Calculated properties

According to HSE06@PBE, cubic cesium lead tribromide [Pm-3m, no. 221] (under biaxial strain of +3% in the (111) plane) has a computed band gap of 1.9 eV. According to PET-OMat-S (machine-learned potential), a 2D form of gallium(II) selenide (GaSe) (-2% in-plane biaxial strain) has an energy relative to the unstrained cell of 7.327 meV/atom and a mean in-plane stress, positive in tension of -1.926 N/m. According to rev-vdW-DF2, the Co-Au-Sn compound CoAuSn4 [C2/m, no. 12] has an energy of formation of 0.0 eV per atom. According to WC, CrW3C2N2 [Fmm2, no. 42] (under biaxial strain of -2.4% in the (001) plane) has a density of states within about 0.2 eV of the Fermi level of 0.360 states/eV per atom. At the MACE-MPA-0 (machine-learned potential) level, lanthanum aluminum oxide (LaAlO3) [Imma, no. 74] shows an energy of formation of -3.5 eV per atom. When La2Al2O6 (R-3c) is measured, the formation enthalpy is -3588 kJ/mol (298 K). According to TPSS, the lithium tantalum vanadium oxide Li2TaVO6 [R3, no. 146] has a computed band gap of 2.5 eV. According to PBE, Ga4As3P [P-43m] has a computed smallest direct gap of 0.804 eV. When Ga4As3P (alloy, F-43m) is measured, the band gap is 1.72 eV (film, photoluminescence). At the SevenNet-0 (machine-learned potential) level, tantalum(V) oxide (Ta2O5) [Cmmm, no. 65] (ε_[010] = +1.5%, uniaxial) shows an energy relative to the unstrained cell of 2.402 meV/atom and a uniaxial stress, positive in tension of 3.547 GPa. At the PBEsol level, Mg2GeO2S2 [Cm] (+1.2% biaxial strain in the (001) plane) shows a mean electron mass of 0.28 electron masses. At the r2SCAN level, the tin zirconium lead oxide Sn2ZrPbO6 [Fm-3m, no. 225] shows a mean electron mass of 0.28 electron masses. According to PBEsol, dicobalt phosphide (Co2P) [Fm-3m, no. 225] (with the lattice vectors of Ir2P) has a lowest optical phonon at the zone centre (negative if imaginary) of 180.6 cm⁻¹. According to PBE, the platinum nickel silicide Pt3NiSi4 [Cmc21, no. 36] has a computed band gap of 0.0 eV. According to PET-OMat-S (machine-learned potential), rutile SnO2 [P42/mnm] has a volume of 13 Å³ per atom. Experimentally, it has a volume of 11.92 Å³/atom (diffraction). At the PBEsol level, ordered Cd0.5Zn0.5Se [R3m, no. 160] shows an energy of formation of -0.6 eV per atom. According to PBE, ordered ZnS0.5Se0.5 [P-4m2, no. 115] (under biaxial strain of +2% in the (001) plane) has a static permittivity of 10. According to LDA, scandium orthotantalate (ScTaO4) [P-4m2, no. 115] has a computed band gap of 2.4 eV.